Calculated properties

LaRhNiSnSb (P4/nmm) was studied in r2SCAN+rVV10, where its theoretical band-gap energy equals 0.00 eV.

Within SevenNet-0 (machine-learned potential), SrCa<sub>2</sub>Al intermetallic (P4mm) is found to have an isotropic shear modulus μ (Hill approximation) of 7.45 GPa, a Young's modulus (Voigt–Reuss–Hill average) of 19.84 GPa, an elastic tensor component C<sub>11</sub> of 26.58 GPa, an elastic tensor component C<sub>12</sub> of 15.37 GPa, an elastic tensor component C<sub>13</sub> of 17.36 GPa and an elastic tensor component C<sub>33</sub> of 24.22 GPa.

The (110) surface plane of SrRhAuGa<sub>2</sub> intermetallic (P4/nmm) (film 6.5 angstroms in thickness) was studied in PBEsol, where its theoretical band-gap energy equals 0.00 eV.

Sb substituting for Ge (next to 3 In) in Ba3In2Ge4 (C2/m) (1 in 12) was studied in vdW-DF2 (remark: doubtful: it includes the strain energy of another functional's geometry), where its substitution energy E<sub>sub</sub> equals -0.29 eV.

Within MEAM (force field), TiPd<sub>7</sub> intermetallic (I4/mmm) is found to have an isotropic shear modulus μ (Hill approximation) of 49.57 GPa, a Young's modulus (Voigt–Reuss–Hill average) of 136.7 GPa, an elastic tensor component C<sub>11</sub> of 224.6 GPa, an elastic tensor component C<sub>12</sub> of 175.2 GPa, an elastic tensor component C<sub>13</sub> of 167.0 GPa and an elastic tensor component C<sub>33</sub> of 229.1 GPa.

The (100) surface of Co6Pd (I4/mmm) (3.8 Å film) was studied in r2SCAN, where its magnetic moment equals 1.76 μB/atom.

Experiment gives RbSb (P21/c) a volume of 41.24 Å³/atom (293 K, diffraction). Within SevenNet-0 (machine-learned potential), RbSb (rubidium antimonide) (P2<sub>1</sub>/c) is found to have a V/N of 44.4 Å³/atom.

When GaS (P63/mmc) is measured, the ionisation energy is 6.5 eV (ultraviolet photoemission in ultrahigh vacuum). Within HSE06+D3(BJ), a nanosheet of gallium monosulfide (C2/m) (2-layer-thick film) is found to have an ionization potential of 6.34 eV.